Computed values

NaYPt$_2$P$_2$ [No. 194] / a learned potential, harmonic, on a structure that the potential relaxed and DFT didn't / wavenumber of the lowest-lying q = 0 optical phonon computed with an ML potential (negative for an unstable mode) 26 cm^-1 / maximum phonon frequency at Γ from a machine-learned interatomic potential (no NAC) 346 cm^-1 / minimum phonon frequency over cell-doubling q-points with a machine-learned interatomic potential (negative values denote imaginary frequencies) 17 cm^-1 / frequency of the most unstable phonon mode with a machine-learned interatomic potential (negative, or 0 if all modes are stable) 0 cm^-1 / phonon ω$_{max}$ (MLIP) 379 cm^-1 / mean phonon frequency ⟨ω⟩ (MLIP) 169 cm^-1
LaPt$_2$Sn$_2$ [No. 129], element: La / PET-MAD, harmonic (on a structure that the potential relaxed and DFT didn't) / wavenumber of the lowest-lying q = 0 optical phonon computed with an ML potential (negative for an unstable mode) -47 cm^-1 / maximum phonon frequency at Γ from a machine-learned interatomic potential (no NAC) 188 cm^-1 / minimum phonon frequency over cell-doubling q-points with a machine-learned interatomic potential (negative values denote imaginary frequencies) -48 cm^-1 / frequency of the most unstable phonon mode with a machine-learned interatomic potential (negative, or 0 if all modes are stable) -48 cm^-1 / phonon ω$_{max}$ (MLIP) 194 cm^-1
GeIr$_2$OsSe$_5$ [No. 29], element: Ge / a learned potential, harmonic, on a structure that the potential relaxed and DFT didn't / wavenumber of the lowest-lying q = 0 optical phonon computed with an ML potential (negative for an unstable mode) 51 cm^-1 / maximum phonon frequency at Γ from a machine-learned interatomic potential (no NAC) 282 cm^-1 / minimum phonon frequency over cell-doubling q-points with a machine-learned interatomic potential (negative values denote imaginary frequencies) 26 cm^-1 / frequency of the most unstable phonon mode with a machine-learned interatomic potential (negative, or 0 if all modes are stable) 0 cm^-1 / phonon ω$_{max}$ (MLIP) 286 cm^-1 / mean phonon frequency ⟨ω⟩ (MLIP) 198 cm^-1
Ba$_3$Bi$_2$ [No. 164], element: Ba / PET-MAD, harmonic (on a structure that the potential relaxed and DFT didn't) / wavenumber of the lowest-lying q = 0 optical phonon computed with an ML potential (negative for an unstable mode) 52 cm^-1 / maximum phonon frequency at Γ from a machine-learned interatomic potential (no NAC) 98 cm^-1 / minimum phonon frequency over cell-doubling q-points with a machine-learned interatomic potential (negative values denote imaginary frequencies) 27 cm^-1 / frequency of the most unstable phonon mode with a machine-learned interatomic potential (negative, or 0 if all modes are stable) 0 cm^-1 / phonon ω$_{max}$ (MLIP) 120 cm^-1 / mean phonon frequency ⟨ω⟩ (MLIP) 71 cm^-1
LiZr$_2$RhIn$_2$ [No. 123] / a learned potential, harmonic, on a structure that the potential relaxed and DFT didn't / wavenumber of the lowest-lying q = 0 optical phonon computed with an ML potential (negative for an unstable mode) 63 cm^-1 / maximum phonon frequency at Γ from a machine-learned interatomic potential (no NAC) 351 cm^-1 / minimum phonon frequency over cell-doubling q-points with a machine-learned interatomic potential (negative values denote imaginary frequencies) 26 cm^-1 / frequency of the most unstable phonon mode with a machine-learned interatomic potential (negative, or 0 if all modes are stable) 0 cm^-1 / phonon ω$_{max}$ (MLIP) 372 cm^-1 / mean phonon frequency ⟨ω⟩ (MLIP) 157 cm^-1
LiCa2SiN3 [C2/c] / a learned potential, harmonic, on a structure that the potential relaxed and DFT didn't / wavenumber of the lowest-lying q = 0 optical phonon computed with an ML potential (negative for an unstable mode) 61 cm^-1 / maximum phonon frequency at Γ from a machine-learned interatomic potential (no NAC) 909 cm^-1 / minimum phonon frequency over cell-doubling q-points with a machine-learned interatomic potential (negative values denote imaginary frequencies) 43 cm^-1 / frequency of the most unstable phonon mode with a machine-learned interatomic potential (negative, or 0 if all modes are stable) 0 cm^-1 / phonon ω$_{max}$ (MLIP) 1012 cm^-1 / mean phonon frequency ⟨ω⟩ (MLIP) 399 cm^-1
KTaB2O6 [Ima2] / a learned potential, harmonic, on a structure that the potential relaxed and DFT didn't / wavenumber of the lowest-lying q = 0 optical phonon computed with an ML potential (negative for an unstable mode) -100 cm^-1 / maximum phonon frequency at Γ from a machine-learned interatomic potential (no NAC) 1459 cm^-1 / minimum phonon frequency over cell-doubling q-points with a machine-learned interatomic potential (negative values denote imaginary frequencies) -102 cm^-1 / frequency of the most unstable phonon mode with a machine-learned interatomic potential (negative, or 0 if all modes are stable) -102 cm^-1 / phonon ω$_{max}$ (MLIP) 1594 cm^-1
CsLiHf$_2$S$_5$ [No. 8] / a learned potential, harmonic, on a structure that the potential relaxed and DFT didn't / wavenumber of the lowest-lying q = 0 optical phonon computed with an ML potential (negative for an unstable mode) 31 cm^-1 / maximum phonon frequency at Γ from a machine-learned interatomic potential (no NAC) 420 cm^-1 / minimum phonon frequency over cell-doubling q-points with a machine-learned interatomic potential (negative values denote imaginary frequencies) 17 cm^-1 / frequency of the most unstable phonon mode with a machine-learned interatomic potential (negative, or 0 if all modes are stable) 0 cm^-1 / phonon ω$_{max}$ (MLIP) 439 cm^-1 / mean phonon frequency ⟨ω⟩ (MLIP) 202 cm^-1
Li$_5$Sn$_6$ [No. 71] / a learned potential, harmonic, on a structure that the potential relaxed and DFT didn't / wavenumber of the lowest-lying q = 0 optical phonon computed with an ML potential (negative for an unstable mode) -23 cm^-1 / maximum phonon frequency at Γ from a machine-learned interatomic potential (no NAC) 370 cm^-1 / minimum phonon frequency over cell-doubling q-points with a machine-learned interatomic potential (negative values denote imaginary frequencies) -47 cm^-1 / frequency of the most unstable phonon mode with a machine-learned interatomic potential (negative, or 0 if all modes are stable) -47 cm^-1 / phonon ω$_{max}$ (MLIP) 374 cm^-1
Li$_3$Ge [No. 225] / PET-MAD, harmonic, on a structure that the potential relaxed and DFT didn't / wavenumber of the lowest-lying q = 0 optical phonon computed with an ML potential (negative for an unstable mode) 224 cm^-1 / maximum phonon frequency at Γ from a machine-learned interatomic potential (no NAC) 393 cm^-1 / minimum phonon frequency over cell-doubling q-points with a machine-learned interatomic potential (negative values denote imaginary frequencies) 93 cm^-1 / frequency of the most unstable phonon mode with a machine-learned interatomic potential (negative, or 0 if all modes are stable) 0 cm^-1 / phonon ω$_{max}$ (MLIP) 434 cm^-1 / mean phonon frequency ⟨ω⟩ (MLIP) 267 cm^-1
V$_3$IrB$_4$ [No. 119], element: Ir / a learned potential, harmonic, on a structure that the potential relaxed and DFT didn't / wavenumber of the lowest-lying q = 0 optical phonon computed with an ML potential (negative for an unstable mode) 142 cm^-1 / maximum phonon frequency at Γ from a machine-learned interatomic potential (no NAC) 882 cm^-1 / minimum phonon frequency over cell-doubling q-points with a machine-learned interatomic potential (negative values denote imaginary frequencies) -57 cm^-1 / frequency of the most unstable phonon mode with a machine-learned interatomic potential (negative, or 0 if all modes are stable) -57 cm^-1 / phonon ω$_{max}$ (MLIP) 896 cm^-1
Mg$_2$InGa [No. 225] / a learned potential, harmonic, on a structure that the potential relaxed and DFT didn't / wavenumber of the lowest-lying q = 0 optical phonon computed with an ML potential (negative for an unstable mode) 78 cm^-1 / maximum phonon frequency at Γ from a machine-learned interatomic potential (no NAC) 185 cm^-1 / minimum phonon frequency over cell-doubling q-points with a machine-learned interatomic potential (negative values denote imaginary frequencies) -22 cm^-1 / frequency of the most unstable phonon mode with a machine-learned interatomic potential (negative, or 0 if all modes are stable) -22 cm^-1 / phonon ω$_{max}$ (MLIP) 220 cm^-1
LiGdReH$_6$ [No. 216], element: H / a learned potential, harmonic, on a structure that the potential relaxed and DFT didn't / wavenumber of the lowest-lying q = 0 optical phonon computed with an ML potential (negative for an unstable mode) 133 cm^-1 / maximum phonon frequency at Γ from a machine-learned interatomic potential (no NAC) 1932 cm^-1 / minimum phonon frequency over cell-doubling q-points with a machine-learned interatomic potential (negative values denote imaginary frequencies) 60 cm^-1 / frequency of the most unstable phonon mode with a machine-learned interatomic potential (negative, or 0 if all modes are stable) 0 cm^-1 / phonon ω$_{max}$ (MLIP) 1932 cm^-1 / mean phonon frequency ⟨ω⟩ (MLIP) 713 cm^-1
silver bromide (AgBr) [No. 194], element: Ag / a learned potential, harmonic, on a structure that the potential relaxed and DFT didn't / wavenumber of the lowest-lying q = 0 optical phonon computed with an ML potential (negative for an unstable mode) 56 cm^-1 / maximum phonon frequency at Γ from a machine-learned interatomic potential (no NAC) 136 cm^-1 / minimum phonon frequency over cell-doubling q-points with a machine-learned interatomic potential (negative values denote imaginary frequencies) 26 cm^-1 / frequency of the most unstable phonon mode with a machine-learned interatomic potential (negative, or 0 if all modes are stable) 0 cm^-1 / phonon ω$_{max}$ (MLIP) 143 cm^-1 / mean phonon frequency ⟨ω⟩ (MLIP) 79 cm^-1 [measured: AgBr (Fm-3m): highest zone-centre phonon 79 cm⁻¹ (290 K, far-infrared reflection)]
GaSi$_2$P [No. 160] / a learned potential, harmonic, on a structure that the potential relaxed and DFT didn't / wavenumber of the lowest-lying q = 0 optical phonon computed with an ML potential (negative for an unstable mode) 99 cm^-1 / maximum phonon frequency at Γ from a machine-learned interatomic potential (no NAC) 522 cm^-1 / minimum phonon frequency over cell-doubling q-points with a machine-learned interatomic potential (negative values denote imaginary frequencies) 71 cm^-1 / frequency of the most unstable phonon mode with a machine-learned interatomic potential (negative, or 0 if all modes are stable) 0 cm^-1 / phonon ω$_{max}$ (MLIP) 523 cm^-1 / mean phonon frequency ⟨ω⟩ (MLIP) 299 cm^-1
AuAlGeSe$_4$ [No. 7], element: Au / a learned potential, harmonic, on a structure that the potential relaxed and DFT didn't / wavenumber of the lowest-lying q = 0 optical phonon computed with an ML potential (negative for an unstable mode) 17 cm^-1 / maximum phonon frequency at Γ from a machine-learned interatomic potential (no NAC) 376 cm^-1 / minimum phonon frequency over cell-doubling q-points with a machine-learned interatomic potential (negative values denote imaginary frequencies) 13 cm^-1 / frequency of the most unstable phonon mode with a machine-learned interatomic potential (negative, or 0 if all modes are stable) 0 cm^-1 / phonon ω$_{max}$ (MLIP) 394 cm^-1 / mean phonon frequency ⟨ω⟩ (MLIP) 171 cm^-1